Computed values

We ran PET-OMat-S (machine-learned potential) on MgGeO2 (Amm2) (at 15 GPa) and found that its volume per atom is 10.5 Å3/atom.

When zinc-blende AlP (#216) (+0.75% biaxial strain in the (001) plane) is calculated with DFT-PBE, the calculated band-gap energy is 1.54 eV. As measured, unstrained AlP (F-43m) has a band gap of 2.45 eV (300 K).

When orthorhombic LuGaYN3 (#44) (at 3 GPa) is calculated with DFT-PBE, the me* is 0.34 mₑ.

When tetragonal HfZrNbGeO8 (#82) is calculated with DFT-PBE (remark: doubtful: it includes the strain energy of another functional's geometry), the heat of formation is -2.70 eV/atom.

We ran PBE+rVV10L on Co (Fm-3m) and found that its bulk modulus B is 222 GPa. Experiment gives it a bulk modulus of 187 GPa (fcc).

When rhombohedral AlInO3 (#161) (-1.6% biaxial strain in the (0001) plane) is calculated with DFT-PBEsol, the cell parameter a is 5.068 Å, the c-axis lattice parameter is 13.50 Å, the calculated density is 6.298 g/cm^3, the avg. NN distance rNN is 1.919 Å, the shortest In–X distance (X in the first shell) is 2.087 Å and the distance from indium to the furthest atom in its first coordination sphere is 2.271 Å.

When orthorhombic NbRu3O8 (#65) is calculated with WC (remark: doubtful: it includes the strain energy of another functional's geometry), the heat of formation is -1.53 eV/atom.

We ran DFT-r2SCAN on monoclinic ZrTiGe2Si2 (#5) and found that its shortest Si–X distance (X in the first shell) is 2.623 Å and its distance from silicon to the furthest atom in its first coordination sphere is 3.368 Å.

We ran MACE-MPA-0 (machine-learned potential) on orthorhombic tridymite (SiO2) (#20) (+3% uniaxial strain along [010]) and found that its volume per atom is 16.1 Å3/atom. In the lab, unstrained SiO2 (C2221) shows a volume of 15.08 Å³/atom (diffraction).

We ran DFT-PBEsol on rhombohedral SnSi6Ge7 (#160) (-1% uniaxial strain along [0001]) and found that its cell parameter a is 3.975 Å, its c-axis lattice parameter is 67.63 Å, its calculated density is 4.283 g/cm^3, its avg. NN distance rNN is 2.397 Å, its shortest Ge–X distance (X in the first shell) is 2.364 Å and its distance from germanium to the furthest atom in its first coordination sphere is 2.616 Å.

We ran PET-OMAD-S (machine-learned potential) on CSi2N4 (P21/m) and found that its bulk modulus B is 261 GPa.

When trigonal ordered Sn0.25Si0.75 (#164) is calculated with GFN1-xTB (tight binding), the volume per atom is 24.1 Å3/atom.

When monoclinic CaAl2C2 (#10) is calculated with MACE-MPA-0 (machine-learned potential), the lowest q = 0 optical phonon frequency ν_opt (minus sign if imaginary) is 149.7 cm^-1.

We ran DFT-r2SCAN on rhombohedral NaBiPI (#160) and found that its lowest q = 0 optical phonon frequency ν_opt (minus sign if imaginary) is 51.85 cm^-1.

We ran PBE+D3(BJ) on monoclinic ordered MoS0.25Se1.75 (#8) (at 1 GPa) and found that its volume per atom is 19.1 Å3/atom.

We ran BLYP on tetragonal MnFeNi6 (#123) and found that its N(E) within ~0.2 eV of EF is 0.716 states/eV per atom, its spin polarization ratio near the Fermi energy is -40.14 % and its highest spin moment of any atom is 3.391 Bohr magnetons.